Simulation summary

1. indium silver selenide InAgSe (P4/mmm, #123), at 15 GPa: PBEsol+D3(BJ) atomic volume 21.0 Å^3/atom
2. antifluorite dirubidium sulfide, at 2 GPa: PBE+D3(BJ) atomic volume 34.8 Å^3/atom [observed: Rb2S (Fm-3m) at ambient pressure: volume = 37.31 Å³/atom (diffraction)]
3. barium titanium tin oxide Ba2TiSnO6 (P4/mmm, #123), +2.4% uniaxial strain along [001]: r²SCAN atomic volume 13.6 Å^3/atom
4. GaSe (F-43m): DFT-LDA atomic volume 28.0 Å^3/atom [observed: GaSe (P63/mmc): volume = 24.13 Å³/atom (diffraction)]
5. beta-zinc pyrovanadate: PET-MAD-S 1.6 (machine-learned potential) (remark: doubtful: it relaxed to a cell whose proportions differ from the given one's by over 8%) atomic volume 12.1 Å^3/atom [observed: volume = 12.71 Å³/atom (diffraction)]
6. B1 N4 Sc1 Y2 (Cm, #8): GGA-PBE atomic volume 17.4 Å^3/atom
7. Ge1 O4 Ti1 (Cmmm, #65), +1% biaxial strain in the (100) plane: PBE+U atomic volume 10.6 Å^3/atom
8. ordered AlP0.5As0.5 (Pmn21, #31): GFN1-xTB (tight binding) atomic volume 21.4 Å^3/atom
9. As4 Cd2 Ge1 Sn1 (Fmm2, #42): DFT-LDA atomic volume 25.8 Å^3/atom
10. beta-Ti3Au: GGA-PBEsol atomic volume 16.0 Å^3/atom [observed: volume = 16.54 Å³/atom (diffraction)]
11. BaSrTi2O6 (Imm2), -0.75% biaxial strain in the (001) plane: rigid-ion Morse (force field) (remark: doubtful) atomic volume 12.3 Å^3/atom
12. gallium lutetium oxide GaLu3O6 (R3, #146): GGA-PBEsol atomic volume 12.5 Å^3/atom
13. TaMoSe4 (P-6m2), +1% biaxial strain in the (0001) plane: PBE+D3(BJ) atomic volume 20.6 Å^3/atom
14. tin lead hafnium oxide SnPbHf2O6 (Amm2, #38), +1% biaxial strain in the (010) plane: SevenNet-0 (machine-learned potential) atomic volume 14.7 Å^3/atom
15. strontium barium zirconium oxide SrBaZr2O6 (Pmm2, #25): GGA-PBEsol atomic volume 14.4 Å^3/atom
16. cubic GeTe (Fm-3m): CHGNet 0.3.0 (machine-learned potential) atomic volume 27.2 Å^3/atom [observed: volume = 26.81 Å³/atom (diffraction)]